r2SCAN gives Nb2Pt (I4/mcm) (+0.8% biaxial strain in the (001) plane) a lowest ω<sub>opt</sub>(Γ) (< 0 if imaginary) of 87.32 cm⁻¹.
HSE06 gives Al<sub>3</sub>N<sub>2</sub>P (P3m1) a lowest ω<sub>opt</sub>(Γ) (< 0 if imaginary) of 72.99 cm⁻¹.
MACE-MPA-0 (machine-learned potential) gives In<sub>2</sub>BNP<sub>2</sub> (Cm) a lowest ω<sub>opt</sub>(Γ) (< 0 if imaginary) of 67.37 cm⁻¹.
PBEsol predicts that Hf<sub>2</sub>SbS (R3m) has a lowest ω<sub>opt</sub>(Γ) (< 0 if imaginary) of 108.2 cm⁻¹, a phonon-limited basal-plane resistivity at 300 K of 39.34 μΩ cm, a c-axis resistivity due to electron-phonon scattering at 300 K of 37.30 μΩ cm, an electron-phonon mass enhancement parameter λ of 0.805 and an electron mean free path at 300 K of 3.377 nm.
r2SCAN predicts that BaSr2S3 (P-3m1) has a lowest ω<sub>opt</sub>(Γ) (< 0 if imaginary) of 74.40 cm⁻¹, a Tr(κ<sub>L</sub>)/3 at 300 K of 5.251 W m-1 K-1, a phonon thermal conductivity perpendicular to the c-axis at 300 K of 5.224 W m-1 K-1, a c-axis lattice thermal conductivity at 300 K of 5.305 W m-1 K-1 and an average lattice thermal conductivity of the isotopically pure crystal at 300 K of 5.281 W m-1 K-1.
rVV10 predicts that CdI2-type silicon disulfide (+1% strain applied along the [11-20] axis) has a lowest ω<sub>opt</sub>(Γ) (< 0 if imaginary) of 219.6 cm⁻¹.
MACE-MPA-0 (machine-learned potential) gives ordered Mg<sub>0.25</sub>Zn<sub>0.75</sub>O (P-43m) a lowest ω<sub>opt</sub>(Γ) (< 0 if imaginary) of 125.6 cm⁻¹.
SevenNet-l3i5 (machine-learned potential) predicts that CaMnF6 (R-3) (-3% uniaxial strain along [0001]) has a lowest ω<sub>opt</sub>(Γ) (< 0 if imaginary) of 43.31 cm⁻¹.
r2SCAN gives RuWO<sub>5</sub> (I4mm) (remark: doubtful) a lowest ω<sub>opt</sub>(Γ) (< 0 if imaginary) of -162.9 cm⁻¹.
r2SCAN gives white tin (tin) a lowest ω<sub>opt</sub>(Γ) (< 0 if imaginary) of 48.67 cm⁻¹, a phonon-limited basal-plane resistivity at 300 K of 9.537 μΩ cm, a c-axis resistivity due to electron-phonon scattering at 300 K of 16.88 μΩ cm, an electron-phonon mass enhancement parameter λ of 0.809 and an electron mean free path at 300 K of 8.495 nm. Experimentally, Sn (I41/amd) has a resistivity of 9.9 μΩ cm (β, single crystal, in the basal plane, 298 K), a resistivity of 13.13 μΩ cm (tetragonal, single crystal, along c, 273 K) and an electron–phonon coupling constant of 0.6 (by McMillan's formula, inverted McMillan formula from Tc and the Debye temperature).
CHGNet 0.3.0 (machine-learned potential) predicts that Cd<sub>3</sub>S<sub>2</sub>Se (Immm) (at a pressure of 1.5 GPa) has a lowest ω<sub>opt</sub>(Γ) (< 0 if imaginary) of -56.67 cm⁻¹.
PBEsol gives TaP (tantalum phosphide) (I4<sub>1</sub>md) (-2.4% strain applied along the [110] axis) a lowest ω<sub>opt</sub>(Γ) (< 0 if imaginary) of 144.0 cm⁻¹.
MACE-MPA-0 (machine-learned potential) predicts that HfSeH<sub>2</sub> (R3m) has a lowest ω<sub>opt</sub>(Γ) (< 0 if imaginary) of 147.3 cm⁻¹.
PBEsol gives Ti<sub>3</sub>NbC<sub>2</sub>N<sub>2</sub> (P4mm) a lowest ω<sub>opt</sub>(Γ) (< 0 if imaginary) of 171.7 cm⁻¹ and an electron mean free path at 300 K of 3.892 nm.
PET-OMat-S (machine-learned potential) predicts that Nb3Rh (Pm-3n) (+1% uniaxial strain along [110]) has a lowest ω<sub>opt</sub>(Γ) (< 0 if imaginary) of 115.9 cm⁻¹.
optB88-vdW gives B1 hafnium nitride (strained +3.6% in shear between [110] and [001]) a lowest ω<sub>opt</sub>(Γ) (< 0 if imaginary) of 482.4 cm⁻¹.